Q: What does r²SCAN+U give for Mg3FeGe2O8 in Pmc2_1?
A: The formation energy per atom is -2.40 eV/atom.

Task: estimate the Boltzmann equation in r²SCAN+U result for α-MnO2 (temperature: 300) (remark: without scattering by spins).
Answer: r2SCAN+U BTE lattice thermal conductivity κ_lat at room temperature, averaged over x, y and z 60.55 W/m-K, smallest eigenvalue of the κ_lat tensor (r2SCAN+U, T = 300 K) 36.38 W/m-K and κL,max/κL,min (r2SCAN+U, 300 K) 2.99
In experiments on MnO2 (I4/m), the thermal conductivity is 0.65 W/(m K) (α, 300 K, n-type, hydrothermally synthesized sample).

Task: estimate the r²SCAN0 result for Ba2ErNbO6 in Fm-3m.
Answer: mass density 7.13 g/cm^3 and energy relative to competing phases -81 meV atom⁻¹

Q: What does r²SCANh give for Ba2ZnWO6 in Fm-3m?
A: The ε(0) is 31.6.
As measured, it has a static permittivity of 28.1 (ceramic, at 8 GHz, sintered at 1340 C).

Q: What does r²SCANh give for orthorhombic BaTiO3 (remark: without LO-TO splitting)?
A: The highest phonon wavenumber at q = 0 (without LO–TO splitting) is 557 1/cm.
As measured, BaTiO3 (Amm2) has a highest zone-centre phonon of 532 cm⁻¹ (Raman scattering).

Q: What does r²SCAN+rVV10 give for AgZnInTe3 in C2221?
A: The rigidity modulus is 17 GPa and the elastic modulus is 45 GPa.

Q: What does r2SCAN meta-GGA give for BaSrCeZrO6 in P-1?
A: The bulk modulus is 137 GPa.

Q: What does r2SCAN meta-GGA give for CoPd2 in I41/amd?
A: The largest local moment is 2.28 μ_B, the saturation magnetization is 0.78 T, the magnitude of the spin polarization at the Fermi level is 62 % and the energy gain of the FM state over the most stable alternative spin configuration is 37 meV per magnetic atom.

Q: What does linear response in r²SCAN give for Zr2Al3 in Fdd2?
A: The electron-phonon coupling parameter λel-ph is 0.32.

Q: What does r²SCAN+U give for Mn5O8 in C2/m?
A: The formation energy per atom is -1.98 eV/atom.

Task: estimate the r2SCAN meta-GGA result for the (110) surface of FeBe3 in Pm-3m.
Answer: specific surface energy 3.05 J m-2

Q: What does r²SCAN+rVV10 give for the (101) Zn2SiTe4 surface in I-42m?
A: The specific surface energy is 0.38 J m-2.

Task: estimate the r²SCAN+U result for Gd3CuO6 in P-1 (temperature: 300) (remark: without scattering by spins).
Answer: largest principal value of the r2SCAN+U BTE lattice thermal conductivity tensor at room temperature 3.92 W/m-K, average lattice thermal conductivity of the isotopically pure crystal at room temperature (BTE, r2SCAN+U) 3.57 W/m-K, lattice thermal conductivity along the a axis at room temperature from the Boltzmann transport equation with r2SCAN+U 3.80 W/m-K, lattice contribution to the thermal conductivity along b at room temperature (Peierls–Boltzmann equation, r2SCAN with a Hubbard U correction) 3.82 W/m-K and κph ∥ c (300 K, BTE, r2SCAN with Hubbard U) 3.15 W/m-K

Q: What does r2SCAN meta-GGA give for KScO2 in R-3m?
A: The net spin moment is 0.00 μ_B/atom.

Q: What does r²SCAN, from the Fermi surface give for Ir3Si in I4/mcm?
A: The mean plasma frequency is 2.57 eV.

Q: What does HSE06 hybrid DFT give for LiBa4CuO4(CO3)2 in I-42m?
A: The calculated minimum direct band gap is 3.46 eV, the mass density is 5.26 g/cm^3 and the energy relative to competing phases is -8 meV atom⁻¹.

Task: estimate the r²SCAN+rVV10 result for the (20-21) CsHoTe2 surface in P6_3/mmc.
Answer: specific surface energy 0.50 J m-2

Q: What does Boltzmann equation in r²SCAN give for SrMg2N2 in P-3m1?
A: The r2SCAN BTE coherent share of κ_lat at room temperature is 1.80 %, the r2SCAN Boltzmann-transport lattice thermal conductivity anisotropy (highest/lowest direction) at room temperature is 1.51, the lowest directional κL at room temperature (r2SCAN, phonon BTE) is 7.98 W/m-K, the mean phonon Γ/ω at room temperature (r2SCAN BTE) is 1.65 % and the mean phonon thermal conductivity at room temperature calculated with the r2SCAN functional is 10.71 W/m-K.

Task: estimate the GGA-PBEsol result for Ta2Co6B in Fm-3m.
Answer: PBEsol orientation-averaged coefficient of linear thermal expansion α at room temperature in the full quasiharmonic approximation 7.7 ppm/°C and proportion of the positive thermal expansion contribution cancelled by negative-Grüneisen phonons at room temperature in PBEsol 0.00 %

Task: estimate the r²SCAN+rVV10 result for SrNi2Si in P63/mmc.
Answer: net spin moment 0.00 μ_B/atom

Q: What does r²SCAN+U give for FePtO4 in I4_1md?
A: The atomic volume is 10.7 A^3/atom.

Q: What does HSE06 hybrid DFT give for Li2ZrN2 in P-3m1?
A: The calculated minimum direct band gap is 3.59 eV, the calculated energy gap including spin-orbit interaction is 2.80 eV, the mass density is 4.42 g/cm^3 and the energy relative to competing phases is -115 meV atom⁻¹.

Task: estimate the r2SCAN meta-GGA result for HfZrFe4 in F-43m.
Answer: rigidity modulus 91 GPa and elastic modulus 225 GPa

Q: What does r2SCAN meta-GGA give for CaLaSn2 in Amm2?
A: The net spin moment is 0.00 μ_B/atom.

Task: estimate the r²SCAN+rVV10 result for Ca4TeSe3 in R3m.
Answer: κL along the highest-κ direction at room temperature (r2SCAN, BTE) 2.85 W/m-K

Task: estimate the r2SCAN meta-GGA result for Hf3TiIn2C2 in P3m1.
Answer: atomic volume 17.0 A^3/atom

Task: estimate the HSE06+D3 result for Cs2GeTe4 in Pnma (remark: with a line 83% as strong at 170 cm⁻¹).
Answer: position of the strongest Raman peak (HSE06) 131 1/cm

Q: What does r2SCAN meta-GGA give for the (211) NaSrB12 surface in Fm-3m?
A: The specific surface energy is 2.12 J m-2.

Task: estimate the r2SCAN meta-GGA result for CsGdS4 in P4/nbm.
Answer: rigidity modulus 23 GPa and elastic modulus 59 GPa

Task: estimate the r²SCAN+rVV10 result for CsPd2Sb in Pmmn.
Answer: reflectivity difference ΔR between polarisations at λ = 633 nm 36 points

Q: What does strained cells' levels (r²SCAN, without spin-orbit coupling) give for Cu2GaBSe4 in I-4?
A: The electron deformation potential is 7.8 eV.

Task: estimate the r²SCAN+U result for BaCoTeO6 in P312.
Answer: thermal-conductivity-weighted median phonon mean free path Λ50 at room temperature (Boltzmann transport, r2SCAN with Hubbard U) 26.5 nm and Γ_4ph/Γ_total of heat-carrying phonons at room temperature (r2SCAN+U, BTE) 4.9 %